Benchmark for zinc-blende CdTe

### Static dielectric constant
| source | value | notes |
|---|---|---|
| r²SCAN | 10.7 | calculated |
| r2SCAN+D4 | 10.5 | calculated |
| r2SCAN and r2SCAN+rVV10 | 10.5 | calculated |
| HSE | 10.3 | calculated |
| GGA-PBE | 12.6 | calculated |
| HSEsol | 9.95 | calculated |
| r2SCAN+D3 | 10.5 | calculated |
| revPBE | 12.9 | calculated |
| PBE0 | 10.1 | calculated |
| r2SCANh | 10.2 | calculated |
| PBE+D3 | 11.7 | calculated |
| LDA | 11.9 | calculated |
| GGA-PBEsol | 12 | calculated |
| B3LYP | 11.4 | calculated |
| measured | 10.6 | 300 K |
| measured | 10.4 | zincblende, 300 K |
| measured | 10.3 | zincblende, low frequency |

### Electron mobility at 300 K
| source | value | notes |
|---|---|---|
| PBEsol on HSE06 bands + spin-orbit coupling | 1283 cm²/(V s) | calculated |
| measured | 1050 cm²/(V s) | 295 K |

### Debye temperature
| source | value | notes |
|---|---|---|
| PW91 | 156.8 K | calculated |
| revPBE+D3(BJ) | 151.7 K | calculated |
| PET-MAD-S 1.6+D3(BJ) (machine-learned potential) | 140.3 K | calculated |
| GGA-PBEsol | 160.2 K | calculated |
| PET-OMAD-S (machine-learned potential) | 157.5 K | calculated |
| r²SCAN | 161.4 K | calculated |
| optB88-vdW | 153.3 K | calculated |
| CHGNet 0.3.0 (machine-learned potential) | 66.95 K | calculated |
| PBE+D3(BJ) | 151.4 K | calculated |
| Stillinger-Weber (force field) | 189.2 K | calculated |
| LDA | 164.9 K | calculated |
| GGA-PBE | 157.3 K | calculated |
| vdW-DF-cx | 148.7 K | calculated |
| PET-OMat-S+D3(BJ) (machine-learned potential) | 133.4 K | calculated |
| measured | 160 K | cubic |
| measured | 162.7 K | single crystal, from elastic constants |
| measured | 163 K | zinc blende, from elastic constants |
| measured | 162 K | cubic, 300 K |

### Band gap
| source | value | notes |
|---|---|---|
| HSE | 1.51 eV | calculated |
| GGA-PBEsol | 0.64 eV | calculated |
| GW (G₀W₀@LDA) | 1.16 eV | calculated |
| r2SCAN-L | 1.02 eV | calculated |
| revPBE | 0.75 eV | calculated |
| PBE0 | 2.08 eV | calculated |
| B3PW91 | 1.78 eV | calculated |
| GGA-PBE | 0.59 eV | calculated |
| mBJ | 1.73 eV | calculated |
| r²SCAN | 1.16 eV | calculated |
| r2SCAN+rVV10 | 1.17 eV | calculated |
| GW (G₀W₀@PBEsol) | 1.37 eV | calculated |
| RPBE+D3 | 0.81 eV | calculated |
| GW (G₀W₀@PBE) | 1.39 eV | calculated |
| measured | 1.5 eV | sphalerite, at Γ |

### C44
| source | value | notes |
|---|---|---|
| r²SCAN | 20.05 GPa | calculated |
| r2SCAN+D4 | 19.8 GPa | calculated |
| HSE | 21 GPa | calculated |
| LDA | 21.11 GPa | calculated |
| vdW-DF-cx | 17.38 GPa | calculated |
| TPSS | 18.48 GPa | calculated |
| GGA-PBEsol | 19.67 GPa | calculated |
| r2SCAN+D3 | 19.8 GPa | calculated |
| PET-MAD-S 1.6 (machine-learned potential) | 14.03 GPa | calculated |
| PBE0 | 21.3 GPa | calculated |
| HSE06+D3 | 20.6 GPa | calculated |
| rev-vdW-DF2 | 16.92 GPa | calculated |
| vdW-DF2 | 15.4 GPa | calculated |
| revPBE+D3 | 16.7 GPa | calculated |
| measured | 19.9 GPa | cubic, single crystal |
| measured | 20.44 GPa | zincblende, 300 K |

### Bulk modulus
| source | value | notes |
|---|---|---|
| PBE+D4 | 39.61 GPa | calculated |
| optB86b-vdW | 38.63 GPa | calculated |
| LAK | 35.89 GPa | calculated |
| HSE | 39 GPa | calculated |
| revPBE+D3(BJ) | 43.52 GPa | calculated |
| LDA+U | 46.09 GPa | calculated |
| RPBE | 30.3 GPa | calculated |
| r²SCAN | 40.33 GPa | calculated |
| r2SCANh | 40.7 GPa | calculated |
| r2SCAN+D4 | 41.83 GPa | calculated |
| GGA-PBE | 35.42 GPa | calculated |
| PBE0 | 39.4 GPa | calculated |
| LDA | 46.23 GPa | calculated |
| PET-OMAD-S+D3(BJ) (machine-learned potential) | 45.12 GPa | calculated |
| measured | 42 GPa | zincblende |
| measured | 42.1 GPa | - |
| measured | 42.4 GPa | zincblende |